Computed values

monoclinic Ag2H2OSe (Pm), under +1.5% shear between [010] and [100] / r2SCAN+D4 (remark: doubtful: the gap is so narrow that the bands may be crossed or inverted) / calculated smallest direct gap 0.087 eV
Hf3ZrO8 (P-4m2) / LDA / calculated smallest direct gap 4.318 eV
Ga3Al2P4As (Cm) / GGA-PBE / calculated smallest direct gap 1.866 eV
orthorhombic Na6Cl5Br (Cmmm), -0.5% equibiaxial strain in (010) / GGA-PBE / calculated smallest direct gap 4.824 eV
monoclinic GeSi3O8 (C2/m) / HSE06@PBE / calculated smallest direct gap 6.221 eV
trigonal MgZn3O4 (P3m1), -1.2% equibiaxial strain in (11-20) / AM05 / calculated smallest direct gap 1.284 eV [measured: Mg0.25Zn0.75O (alloy, wurtzite, P63mc): band gap 3.8 eV (film, 300 K, optical absorption)]
K3Cl2Br (P-3m1), +2% biaxial strain in the (0001) plane, other dimensions held / SCAN / calculated smallest direct gap 5.247 eV
ZnO, under +1.8% shear between [0001] and [11-20] / GW (G0W0 from PBE) / calculated smallest direct gap 1.611 eV [measured: unstrained ZnO (P63mc): band gap 3.2 eV (bulk)]
monoclinic Ca4GeN4 (P21/c) / HSE / calculated smallest direct gap 2.461 eV
orthorhombic GaB3N3P (Pmm2) / PBE0@PBE / calculated smallest direct gap 3.183 eV
monoclinic Li2CO3 (C2/m) / r²SCAN / calculated smallest direct gap 5.348 eV [measured: Li2CO3 (C2/c): optical gap 7.5 eV (roughly, between 7.1 and 7.6 eV by the onset's assumed shape, at 295 K, by reflection electron energy loss spectroscopy)]
tetragonal Mg4NAsCl2 (I-4m2) / HSE06@PBE / calculated smallest direct gap 2.332 eV
trigonal Ga2AlPAs2 (P3m1), +0.75% equibiaxial strain in (11-20) / GW (G0W0 from PBE) / calculated smallest direct gap 1.450 eV
NaCl-type NaH / mBJ / calculated smallest direct gap 7.227 eV
NaNbSeS (P-6m2) / PBE+rVV10L / calculated smallest direct gap 0.942 eV
Bi4Se3S3, 2D sheet / GGA-PBE / calculated smallest direct gap 1.023 eV
clinopyroxene MgGeO3 (C2/c), +1.2% uniaxial strain along [001] / HSE06@PBE / calculated smallest direct gap 4.611 eV [measured: unstrained MgGeO3 (Pbca): optical gap 5.68 eV (polycrystal, 295 K, diffuse reflectance)]
monoclinic Pb3ZrTi2O9 (Cm) / PBE+rVV10L / calculated smallest direct gap 2.461 eV
rhombohedral Sc4InN5 (R-3m), uniaxial strain ε = +0.75% along [11-20] / LAK / calculated smallest direct gap 2.006 eV
InGaO3 (Cm), -1% uniaxial strain along [010] / HSEsol / calculated smallest direct gap 2.859 eV [measured: unstrained InGaO3 (β-Ga2O3 type, C2/m): band gap 3.3 eV (approximate)]
zinc blende BeSe (F-43m), uniaxial strain ε = -2.4% along [111] / PBE+D3(BJ) / calculated smallest direct gap 4.349 eV [measured: unstrained BeSe (zincblende, F-43m): smallest direct gap 5.5 eV (direct gap at zone centre)]
rhombohedral Li2HfWS6 (R3) / GGA-PBEsol / calculated smallest direct gap 0.743 eV
rhombohedral Cd4S3Se (R3m) / MS2 / calculated smallest direct gap 1.001 eV
hexagonal MoSSe (P63mc) / GGA-PBEsol / calculated smallest direct gap 1.603 eV